DFT results

According to HISS, a (10-10) thin film of Sn$_3$NiPt$_2$La$_3$ (roughly 13 angstroms thick, using the ordered phase's crystallographic axes, outermost lanthanum atoms replaced by lutetium) has a calculated band gap of 0.00 eV.

At the DFT (LDA) level, orthorhombic SnNi$_2$Ce$_2$ (Immm) shows a calculated band gap of 0.00 eV.

According to DFT (PBEsol), TiPtAl2 (P4/mmm) has a calculated band gap of 0.00 eV.

According to HSE03, the (10-11) facet of rhombohedral In$_2$Te$_3$ (R-3c) (9.2 Å slab) has a calculated band gap of 0.83 eV. Experimentally, bulk In2Te3 (F-43m) has a band gap of 1.2 eV.

At the r2SCAN+D4 level, rhombohedral Zn$_3$Cd$_2$S$_2$Se$_3$ (R3m) shows a calculated band gap of 1.26 eV.

According to hybrid DFT (HSE06), the (0001) facet of hexagonal Fe$_3$As (P6$_3$/mmc) (4.2 Å slab) has a calculated band gap of 0.00 eV.

According to hybrid DFT (HSE06), orthorhombic Ga$_2$NiY (Cmcm) has a calculated band gap of 0.00 eV.

According to hybrid DFT (HSE06), triclinic PtPd$_3$K$_4$Rb$_2$Cs$_2$Te$_8$ (P1) has a calculated band gap of 1.21 eV.

According to hybrid DFT (HSE06), tetragonal MgFe$_2$MnN (P4/mmm) has a calculated band gap of 0.00 eV.

According to DFT (r2SCAN), orthorhombic Sn$_2$Ni$_8$Sb (Immm) has a calculated band gap of 0.00 eV.

According to DFT (r2SCAN), the (10-10) facet of hexagonal Al$_3$FeLa$_3$Si$_2$ (P-62m) (6.1 Å slab) has a calculated band gap of 0.00 eV.

According to DFT (r2SCAN), the (11-20) facet of rhombohedral ordered Hg$_{0.4}$Zn$_{0.6}$Te (R3m) (6.6 Å slab) has a calculated band gap of 1.57 eV.

At the DFT (PBEsol) level, monoclinic Cd$_4$ZnSe$_2$Te$_3$ (Cm) shows a calculated band gap of 0.31 eV.

According to DFT (r2SCAN), Y3C (Immm) has a calculated band gap of 0.00 eV.

According to DFT (r2SCAN), the (110) facet of tetragonal Al$_5$Cu$_2$Ni$_2$Ru (P4/mmm) (4.2 Å slab) has a calculated band gap of 0.00 eV.

At the r2SCANh level, orthorhombic Na$_3$AsS$_4$ (Pmn2$_1$) shows a calculated band gap of 3.42 eV.

At the DFT (LDA) level, BaCaRuAlO6 (F-43m) (remark: not the ground state) shows a calculated band gap of 0.00 eV.

According to r2SCAN+rVV10, the (010) surface of NiAsS (Pca21) (16.8 Å film) has a calculated band gap of 0.00 eV.

At the MGGAC level, the (11-20) surface of HfTiNi2 (R-3m) (4.1 Å film) shows a calculated band gap of 0.00 eV.

At the DFT (r2SCAN) level, orthorhombic NiFe$_4$Mn$_2$ (Imm2) shows a calculated band gap of 0.00 eV.

According to DFT (PBEsol), the (11-20) facet of trigonal Cu$_2$BaSe$_2$ (P-3m1) (10.4 Å slab) has a calculated band gap of 0.83 eV. In experiments on Cu2BaSe2 (Pnma), the optical gap is 1.8 eV (roughly, at room temperature, by optical transmission and diffuse reflectance, on a polycrystal).

According to hybrid DFT (HSE06), monoclinic Mo$_2$V$_3$Ti$_2$ (C2/m) has a calculated band gap of 0.00 eV.

According to hybrid DFT (HSE06), the (010) facet of orthorhombic In$_5$PAsSb$_3$ (Imm2) (8.9 Å slab) has a calculated band gap of 1.14 eV.

According to r2SCAN+SOC, orthorhombic PtTa$_5$ (Cmmm) has a calculated band gap of 0.00 eV.

At the HISS level, HfTiMnRh (P4mm) shows a calculated band gap of 0.00 eV.

At the hybrid DFT (HSE06) level, the (100) facet of tetragonal SnCuCa (P4/nmm) (6.7 Å slab) shows a calculated band gap of 0.00 eV.

At the hybrid DFT (HSE06) level, a (100) thin film of Cu$_5$NiPt$_4$ (roughly 13 angstroms thick, using the ordered phase's crystallographic axes, outermost copper atoms replaced by silver) shows a calculated band gap of 0.00 eV.

According to HSE12s, the (100) facet of tetragonal Ni$_2$MgSi$_2$ (I4/mmm) (5.7 Å slab) has a calculated band gap of 0.00 eV.

At the hybrid DFT (HSE06) level, orthorhombic AlGa$_2$PAs$_2$ (Imm2) shows a calculated band gap of 2.09 eV.

At the hybrid DFT (HSE06) level, the (101) facet of tetragonal Ru$_5$TaSi$_4$ (P4/mmm) (5.7 Å slab) shows a calculated band gap of 0.00 eV.

At the r2SCAN+SOC level, monoclinic W$_5$Ta$_2$ (C2/m) shows a calculated band gap of 0.00 eV.

According to DFT (LDA), the (100) facet of tetragonal Ga$_2$Au$_2$Y (I4/mmm) (7.9 Å slab) has a calculated band gap of 0.00 eV.